DFT results

r²SCAN predicts that cubic Rb2TeI6 (Fm-3m) has an E_coh of 2.14 eV atom⁻¹.

DD-RSH-CAM with spin-orbit coupling predicts that orthorhombic LaGaO3 (Pnma) (r2SCAN-optimized structure) has a calculated Eg (direct) of 6.55 eV. When it is measured, the band gap is 4.4 eV (orthorhombic perovskite).

PBE predicts that CoTiO3 (R-3) has a V/N of 10.4 Å3/atom. In experiments on it, the volume is 10.31 Å³/atom (diffraction).

rev-vdW-DF2 gives orthorhombic Fe3Al2Si4 (Cmcm) a spin moment at the Fe site of 0.00 μB.

r2SCAN+rVV10, corrected for spin-orbit coupling gives rock-salt YSb (Fm-3m) a ΔHf of -1.41 eV atom⁻¹. As measured, YSb (Fm-3m) has a formation enthalpy of -50 kcal/mol (NaCl type).

r²SCAN predicts that cubic KF (Fm-3m) has a high-frequency relative permittivity of 1.93. As measured, KF (Fm-3m) has an electronic permittivity of 1.85 (square of refractive index).

PBE0 gives A15 V3Si a V/N of 12.7 Å3/atom. As measured, V3Si (Pm-3n) has a volume of 13.03 Å³/atom (diffraction).

RPBE predicts that wurtzite ZnO (P63mc) has an elastic tensor component C33 of 186 GPa, an elastic tensor component C44 of 37.2 GPa and an elastic tensor component C66 of 41.3 GPa. In experiments on ZnO (P63mc), the C33 is 209.5 GPa (hexagonal), the C44 is 44.1 GPa (zincite, single crystal, 298 K) and the C66 is 43.9 GPa (wurtzite, single crystal).

revPBE+D3 gives trirutile CoTa2O6 (remark: D3 may have made this false) a static εr of 36.7. Measurements on CoTa2O6 (P42/mnm) find a static permittivity of 29 (ceramic, at microwave frequency).

r2SCAN+D3 gives orthorhombic Pb2(VO)3(SeO3)5 (Pnma) (remark: in its own antiferromagnetic order) a net magnetization of 0.00 Bohr magnetons per atom.

BLYP gives tetragonal YNi2B2C (I4/mmm) a polycrystalline shear modulus G of 67.1 GPa, an aggregate Young's modulus of 177 GPa, an isotropic transverse contraction ratio of 0.320, an elastic tensor component C11 of 252 GPa, an elastic tensor component C12 of 120 GPa and an elastic tensor component C13 of 122 GPa. Measurements on it find a C11 of 279.4 GPa (77 K, ultrasonic phase method), a C12 of 145 GPa (single crystal, 300 K, ultrasonic time of flight) and a C13 of 125 GPa (single crystal, 300 K, resonant ultrasound spectroscopy).

HSEsol gives Tl2CdSnSe4 (I-42m) a ΔHf of -0.51 eV atom⁻¹.

BEEF-vdW gives hexagonal TbInO3 (P63cm) a ΔHf of -2.59 eV atom⁻¹.

BEEF-vdW predicts that tetragonal Cu3SbSe4 (I-42m) has an elastic tensor component C33 of 68.1 GPa, an elastic tensor component C44 of 26.1 GPa and an elastic tensor component C66 of 25.0 GPa.

OFR2 predicts that Co3Sn2S2 (R-3m) has a spin moment at the Co site of 0.38 μB. Experimentally, it has an ordered moment of 0.32 μB (rhombohedral shandite-type, kagome Co layers, single crystal, for Co, 2 K, bulk magnetization).

PBE+D3 gives orthorhombic CrC6O6 (Pnma) (remark: D3 may have made this false) a V/N of 15.6 Å3/atom. As measured, it has a volume of 14.88 Å³/atom (11 K, diffraction).

r²SCAN predicts that cubic Na (Im-3m) has a longitudinal sound velocity of 3.47 km s⁻¹, a shear-wave speed of 1.79 km s⁻¹ and a Debye characteristic temperature of 169 K. In experiments on Na (Im-3m), the longitudinal speed of sound is 3.181 km/s (cubic, 0 K), the transverse speed of sound is 1.7 km/s (293 K) and the Debye temperature is 158 K (low-temperature value).

rev-vdW-DF2 predicts that olivine Tm2ZnS4 has a V/N of 23.0 Å3/atom. Measurements on it find a volume of 23.21 Å³/atom (diffraction).

PBE predicts that CePt (Cmcm) has a ΔHf of -1.06 eV atom⁻¹. When it is measured, the formation enthalpy is -207.6 kJ/mol, or -1.076 eV/atom (298 K, high temperature calorimetry).

RPBE predicts that rock-salt NbC (remark: the same as without the splitting, since it is a metal in RPBE) has a highest Γ phonon frequency (with NAC) of 505 1/cm.

LDA predicts that scheelite-type EuWO4 (remark: in its own antiferromagnetic order) has a net magnetization of 0.00 Bohr magnetons per atom.

HSE06+D3 predicts that α-MoSi2 (I4/mmm) has a K0 of 252 GPa. Experiment gives it a bulk modulus of 210 GPa.

vdW-DF3-opt2 gives rhombohedral CrBr3 a V/N of 26.0 Å3/atom. In experiments on it, the volume is 25.74 Å³/atom (diffraction).

B3LYP predicts that alpha-BiNbO4 has a cell parameter a of 5.796 Å, a lattice constant b of 11.854 Å and a c of 5.084 Å. In experiments on BiNbO4 (Pnna), a = 5.683, b = 11.717, c = 4.985 Å (diffraction, on the paper's own axes).

LAK gives Hf2InC MAX phase (P63/mmc) a longitudinal sound velocity of 4.94 km s⁻¹, a shear-wave speed of 3.02 km s⁻¹ and a Debye characteristic temperature of 377 K. Experimentally, it has a Debye temperature of 330 K (211 MAX phase, calorimetric).

r2SCAN+rVV10 predicts that orthorhombic NaIn(TeO3)2 (Pbca) has a ΔHf of -1.51 eV atom⁻¹.

BLYP predicts that tetragonal Na2Ti2Sb2O (I4/mmm) has a ΔHf of -1.13 eV atom⁻¹.

optB86b-vdW predicts that Na2In2SiS6 (Cc) has a cell parameter a of 12.051 Å, a lattice constant b of 7.782 Å, a c of 12.251 Å and a unit cell parameter beta of 108.53 degrees.

MS2 predicts that Ni2ZrSn (Fm-3m) has a V/N of 15.4 Å3/atom. Measurements on it find a volume of 15.45 Å³/atom (diffraction).

G0W0@HSE06 predicts that orthorhombic BaZnOS (Cmcm) (r2SCAN-optimized structure) has a calculated Eg (direct) of 4.52 eV.

vdW-DF3-opt2 gives monoclinic LaVO4 (P21/c) a V/N of 13.8 Å3/atom. Experimentally, it has a volume of 13.90 Å³/atom (293 K, diffraction).

MS2 gives body-centered cubic Mo an elastic tensor component C33 of 501 GPa, an elastic tensor component C44 of 112 GPa and an elastic tensor component C66 of 112 GPa. In the lab, Mo (Im-3m) shows a C44 of 111 GPa (single crystal, 298 K).